We ran PBEsol+U on the (101) surface of NiO (nickel monoxide) (space group P4_2/mmc, No. 131) (slab thickness = 12.1 Å) and found that its electron affinity is 4.83 eV. In the lab, NiO (Fm-3m) shows an electron affinity of 1.8 eV.
We ran r2SCAN on a 2D sheet of ordered GaTe0.5Se0.5 and found that its electron affinity is 3.71 eV.
When a (100) film of MgSiO3 (about 10 Å thick (on the ordered crystal's own axes)) is calculated with revTPSS, the electron affinity is 3.08 eV.
When a thin film exposing the (001) face of NaAsF6 (sodium hexafluoroarsenate) (slab thickness of about 8 Å, surface indexed in the ordered cell) is calculated with LAK, the electron affinity is 4.21 eV.
We ran PBE+D2 on the (111) surface of C (carbon) (space group Fd-3m, No. 227) (slab thickness 12.3 Å, H-passivated) and found that its electron affinity is 0.80 eV.
We ran PBEsol+U on the (100) surface of ZnAs (space group Pbca) (8.6 Å film) and found that its electron affinity is 4.27 eV.
When a 2D sheet of BN (boron nitride) (space group P-6m2, No. 187) (thickness 1 layer) is calculated with PBE, the electron affinity is 1.15 eV. In the lab, BN (cubic, F-43m) shows an electron affinity of -0.3 eV.
We ran RPBE on alpha-PbO2-type germanium oxide (001) (slab thickness = 4.8 Å) and found that its electron affinity is 4.59 eV.
When B3 magnesia (110) (slab thickness = 4.9 Å) is calculated with PBE, the electron affinity is 2.76 eV. As measured, MgO (Fm-3m) has an electron affinity of 1 eV.
We ran r2SCAN on a (110) film of CdGeAs2 (about 8 Å thick (on the ordered crystal's own axes), with P for the outermost As) and found that its electron affinity is 4.44 eV.
When the (0001) surface of β-Ge3N4 (space group P63/m) (6.2 Å film) is calculated with PBEsol+D3(BJ), the electron affinity is 5.01 eV.
We ran HSE03 on ordered Hg0.5Zn0.5Se0.5Te0.5 (11-20) (space group P3m1, No. 156) (slab thickness = 12.9 Å) and found that its electron affinity is 4.43 eV.
When the (100) surface of ZnO (zinc(II) oxide) (space group P4_2/mnm, No. 136) (slab thickness = 5.5 Å) is calculated with PBEsol, the electron affinity is 4.08 eV. Measurements on ZnO (wurtzite, P63mc) find an electron affinity of 4.57 eV (298 K).
We ran PBE+D3 on a 2D sheet of ordered Ge0.5Si0.5P (space group Cm, No. 8) (2-layer slab) (remark: doubtful) and found that its electron affinity is 3.90 eV.
We ran PBE on the (0001) surface of alpha-quartz SiO2 (space group P3221) (9.1 Å film) and found that its electron affinity is 4.56 eV. In the lab, SiO2 (phase not stated) shows an electron affinity of 0.9 eV.
When a sheet of skippenite (Bi2Se2Te) (space group R-3m) (1 layer) is calculated with PBE+D3(BJ), the electron affinity is 4.72 eV.
When a 2D sheet of Cd2SbPO6 is calculated with HSE06 (remark: doubtful), the electron affinity is 5.43 eV.
When 4H-zinc(II) sulfide (10-10) (space group P6_3mc, No. 186) (slab thickness = 13.3 Å) is calculated with r2SCAN, the electron affinity is 3.77 eV. In the lab, ZnS (zincblende, F-43m) shows an electron affinity of 3.9 eV.
We ran PBE on ordered In0.6Al0.4P0.2As0.8 (010) (space group Cm, No. 8) (slab thickness = 4.2 Å) and found that its electron affinity is 3.61 eV.
When the (110) surface of AlSb (aluminum antimonide) (slab thickness = 4.4 Å) is calculated with RPBE, the electron affinity is 3.58 eV. Experimentally, the (110) surface of AlSb (F-43m) has an electron affinity of 3.65 eV (single crystal, (110) face, photoelectric threshold minus gap).
When Si5C (11-20) (space group P3m1, No. 156) (slab thickness = 3.6 Å) is calculated with PBE, the electron affinity is 4.41 eV.
When TiGeO4 (100) (space group Cmmm, No. 65) (slab thickness = 6.4 Å) is calculated with r2SCAN+rVV10, the electron affinity is 4.91 eV.
When the (110) surface of zinc-blende GaP (space group F-43m) (11.7 Å film) is calculated with WC, the electron affinity is 4.13 eV. In the lab, it shows an electron affinity of 3.74 eV ((110) face, photoemission ionisation energy less the band gap).
We ran HSE06 on the (110) surface of AlN (space group F-43m) (9.3 Å film) and found that its electron affinity is 2.51 eV. Measurements on AlN (P63mc) find an electron affinity of 1.9 eV.